- MgAl2Se3S (space group No. 8): LDA cell volume per atom 23.3 A^3/atom
- Nb3Co2Al3 (space group P-62m), on the lattice of Nb3Co2In3: PET-OMat-S (machine-learned potential) (remark: without LO-TO splitting) highest Γ-point phonon frequency 243 cm⁻¹
- Ti2TaCd (space group Fm-3m): PBEsol ΔEf 0.10 eV atom⁻¹
- ZrSe (space group P-6m2), on the lattice of ZrTe: TM density of electronic states g(E) within roughly 0.2 eV on either side of the Fermi level 0.132 states/eV per atom
- CrMoPt8 (space group No. 83): WC density of electronic states g(E) within roughly 0.2 eV on either side of the Fermi level 1.118 states/eV per atom, spin polarisation in the vicinity of the Fermi level 4.36 %, largest atomic spin magnetic moment 2.188 Bohr magnetons
- HfZr2TiO8 (space group Cmm2): PBEsol lowest optical-branch frequency at the BZ center (negative for an imaginary mode) 79.40 cm⁻¹, κl,avg (300 K) 5.508 W/(m·K), isotropic average of the lattice thermal conductivity tensor at room temperature in the absence of isotopic disorder 5.526 W/(m·K)
- NiAs-type SnCu (space group P63/mmc): LDA ΔEf -0.01 eV atom⁻¹
- Pb2CdI6 (space group No. 162), at 6 GPa: r²SCAN+D3(BJ) (remark: without LO-TO splitting) highest Γ-point phonon frequency 144 cm⁻¹
- PbCd2Te3 (space group No. 31): HSE06 cell volume per atom 38.8 A^3/atom
- LuZr3Al8 (space group No. 156): PET-OMat-S (machine-learned potential) bulk modulus B0 105 GPa
- Hf2CrIn (space group No. 123), +2.4% strain along the [100] axis, no transverse cell relaxation: PBEsol calculated band gap 0.00 eV
- NaGaGeSe4 (space group No. 82): LDA conduction-band effective mass 0.27 m0
- PbCd3Se2Te2 (space group No. 8): HISS conduction-band effective mass 0.24 m0
- NaIn3Sb2Te2 (space group P-4m2): SevenNet-0 (machine-learned potential) cell volume per atom 38.4 A^3/atom
- La2AgSi (space group Fm-3m): HSE12s density of electronic states g(E) within roughly 0.2 eV on either side of the Fermi level 0.696 states/eV per atom, mean magnitude of the group velocity on the Fermi surface 3.085 10⁵ m/s
- Na2Cu2SSe (space group Amm2): r2SCAN ρ 3.443 g/cm^3, average nearest-neighbor distance 2.407 Å, lattice parameter along the a axis 4.746 Å, cell length b 4.215 Å, c-axis length 13.70 Å, ⟨d⟩ from the Na site to its 9 NNs 3.164 Å
- VRh (space group No. 65): HSE06 cell volume per atom 13.2 A^3/atom [measured: VRh (P4/mmm): volume = 13.58 Å³/atom (diffraction)]
- MnNiPdO6 (space group No. 149): MGGAC conduction-band effective mass 0.99 m0
- cubic Laves phase YbCo2, +2% biaxial strain parallel to (001): r2SCAN cell volume per atom 15.0 A^3/atom [measured: unstrained YbCo2 (Fd-3m): volume = 15.04 Å³/atom (diffraction)]
- CrGa2S4 (space group No. 164): rVV10 lowest optical-branch frequency at the BZ center (negative for an imaginary mode) 26.29 cm⁻¹
- Tl2HgSiSe4 (space group No. 121), +1.5% biaxial strain parallel to (100): HSE06 c-axis length 6.888 Å, ρ 6.926 g/cm^3, average nearest-neighbor distance 2.622 Å, shortest bond length from Hg to its first coordination sphere 2.721 Å, longest Hg–neighbour distance in the first coordination sphere 2.721 Å, strain perpendicular to the (100) plane -1.161 % [measured: unstrained Tl2HgSiSe4 (tetragonal, I-42m): density = 7.39 g/cm³ (X-ray density); unstrained Tl2HgSiSe4 (I-42m): a = 8.003, c = 6.688 Å]
- Y2NS (space group No. 194): HSE06 density of electronic states g(E) within roughly 0.2 eV on either side of the Fermi level 0.310 states/eV per atom
- A15 Nb3Bi: HSEsol density of electronic states g(E) within roughly 0.2 eV on either side of the Fermi level 0.208 states/eV per atom
- BeZn4S5 (space group No. 119), +1.2% biaxial strain parallel to (001): HISS (remark: without LO-TO splitting) highest Γ-point phonon frequency 571 cm⁻¹
- Ba2CaRuS6 (space group No. 87): SevenNet-l3i5 (machine-learned potential) ΔEf -1.19 eV atom⁻¹
- NaTaN2 (space group No. 122): PBEsol (remark: doubtful; without LO-TO splitting) highest Γ-point phonon frequency 972 cm⁻¹
- Hf3TiIn (space group No. 44), +3% strain along the [100] axis, no transverse cell relaxation: r2SCAN (remark: without LO-TO splitting) highest Γ-point phonon frequency 212 cm⁻¹
- RhInBr6 (space group No. 5): HSE06+D3 calculated smallest direct gap 3.195 eV
- ordered ZrS0.5Se1.5 (space group No. 164): r²SCAN+rVV10 (remark: without LO-TO splitting) highest Γ-point phonon frequency 311 cm⁻¹
- TaHfC2 (space group No. 160): r2SCAN density of electronic states g(E) within roughly 0.2 eV on either side of the Fermi level 0.408 states/eV per atom, mean magnitude of the group velocity on the Fermi surface 4.207 10⁵ m/s, free-carrier plasma energy averaged over all directions 4.218 eV, intraband plasma frequency ωp (E ∥ ab) 4.768 eV, unscreened plasma frequency along c 2.812 eV, orientation-averaged ρλ product 12.69 10⁻¹⁶ Ω m²
- K3NaN4I2 (space group No. 8): r2SCAN cell volume per atom 27.1 A^3/atom
- Cu2SnTe3 (space group No. 44), +0.8% biaxial strain parallel to (001): HSE12s (remark: doubtful) calculated smallest direct gap 0.383 eV